Calculated properties

1. CdZn3O4 [Pm]: revPBE+D3(BJ) volume 13.2 Å³/atom
2. yttrium scandium indium nitride YSc₂In₂N₅ [C2/m]: rev-vdW-DF2 volume 12.7 Å³/atom
3. Sb6SSe4Te4 [Cm]: rVV10 volume 30.6 Å³/atom
4. YScN2 [P4/mmm]: PBE volume 13.2 Å³/atom
5. MgCdZn2Te4 [Pmm2]: PBEsol volume 31.4 Å³/atom
6. Si₄SnGe₃ [Pm]: PET-OMAD-S (machine-learned potential) volume 22.6 Å³/atom
7. Sc2S2Se [I-4m2]: PET-OMat-S (machine-learned potential) volume 24.5 Å³/atom
8. magnesium zinc oxide MgZnO₂ [R-3m]: r2SCAN volume 9.5 Å³/atom
9. PbSiGe2 [P-4m2]: PBEsol volume 26.2 Å³/atom
10. indium (In) [Im-3m]: PBE volume 27.7 Å³/atom; vs experiment: In (I4/mmm): volume 26.02 Å³/atom (diffraction)
11. barium tin zirconium oxide BaSnZr₂O₆ [Pmm2]: MACE-MPA-0 (machine-learned potential) volume 15.4 Å³/atom
12. Bi₄Se₃S₃ [P2/m]: SevenNet-l3i5+D3(BJ) (machine-learned potential) volume 26.8 Å³/atom